Calculated properties

| Crystal | Symmetry | Case | measured | Theory | Remark | Result |
|---|---|---|---|---|---|---|
| NaLi5Cl3Br3 | P1 | - | - | GGA-PBEsol | - | mean electronic relative permittivity 2.620; long-wavelength refractive index (mean over directions) 1.619 |
| MgTiCu2 | P4/mmm | - | - | GGA-PBEsol | - | volume 14.6 Å³/atom |
| strontium thioaluminate | I422 | cell parameters taken from BaAl2S4 | - | GW (G0W0 from HSE06) | - | theoretical band gap 5.35 eV |
| InAlGa2Sb4 | Amm2 | - | - | GGA-PBEsol | - | lowest optical phonon at the zone centre (negative if imaginary) 31.89 cm⁻¹ |
| MgAg2SiSe2S2 | Pc | - | - | GGA-PBEsol | - | theoretical band gap 1.22 eV |
| Ru3Al5 | Cmm2 | - | - | PBEsol+DMFT | - | largest lasting moment of a d shell in the paramagnet 0.094 μB; largest instantaneous moment of a d shell 1.463 μB; mass enhancement of the quasiparticles 1.121 |
| Ca2AuGa3 | Cm | ε_[001] = -2.4%, uniaxial | - | GGA-PBEsol | - | density of states within about 0.2 eV of the Fermi level 0.366 states/eV per atom; energy relative to the unstrained cell 3.087 meV/atom; uniaxial stress, positive in tension -2.189 GPa |
| Pb3SiGe4 | Amm2 | - | - | HSE | - | density of states within about 0.2 eV of the Fermi level 0.085 states/eV per atom |
| RbK2LaI6 | R3 | - | - | GGA-PBEsol | - | shear modulus (Hill average) 2.48 GPa; Young's modulus (Hill average) 6.84 GPa; elastic constant C11 14.18 GPa; elastic constant C12 10.10 GPa; elastic constant C13 7.31 GPa |
| PtIn4 | Pm-3m | cell parameters taken from CoIn4 | - | LAK | - | density of states within about 0.2 eV of the Fermi level 0.423 states/eV per atom |
| HfZrSe3Te | P3m1 | +1% biaxial strain in the (0001) plane | - | r2SCAN+rVV10 | - | volume 27.2 Å³/atom |
| IGZO | R3m | - | - | r2SCAN+D3(BJ) | without LO-TO splitting | highest zone-center phonon frequency 656 cm-1 |
| V3MoSi2Ge2 | Pmm2 | cell parameters taken from Ti3MoSi2Ge2 | - | HSE | - | theoretical band gap 0.00 eV |
| NiAuSn | I4/mmm | - | - | AM05 | - | volume 16.9 Å³/atom |
| TiMoReS6 | Cm | pressurized to 1.5 GPa | - | HSE06+D3(BJ) | - | density of states within about 0.2 eV of the Fermi level 0.119 states/eV per atom |
| MnAu2Ga | Fm-3m | ε_[110] = -1.2%, uniaxial | - | MACE-MPA-0 (machine-learned potential) | - | volume 16.7 Å³/atom |
| MoWS6 | C2/m | - | - | SCAN+rVV10 | - | formation energy -0.35 eV/atom |
| LaTaGe | P4/nmm | - | - | r²SCAN | - | volume 23.5 Å³/atom |
| MnPbSeTe | P4mm | - | - | rVV10 | not the ground state | density of states within about 0.4 eV of the Fermi level 0.218 states/eV per atom; spin polarisation near the Fermi level -31.35 %; highest zone-centre vibration of the computed cell 200.4 cm⁻¹; largest spin moment on one atom 4.353 μB |
| tetragonal scheelite bismuth vanadate | I4_1/a | ε_[001] = +1%, uniaxial | unstrained BiVO4 (Pbcn): volume = 13.44 Å³/atom (diffraction) | GGA-PBEsol | - | volume 12.6 Å³/atom |
| PtMnS4 | P2/m | - | - | rVV10 | not the ground state | volume 18.9 Å³/atom |
| HfPt3S3Se5 | Pm | - | - | vdW-DF3-opt1 | - | formation energy -0.65 eV/atom |
| Sc3Ni2Zn | P4/mmm | under biaxial strain of +2.4% in the (100) plane | - | HSE | - | volume 17.1 Å³/atom |
| Y2ZrZn3 | C2/m | - | - | r²SCAN | - | lattice constant a 8.512 Å; lattice constant b 4.912 Å; lattice constant c 6.044 Å; density 6.114 g/cm³; mean distance to the nearest neighbour 2.965 Å; mean distance from Zr to its 8 nearest neighbours 3.003 Å |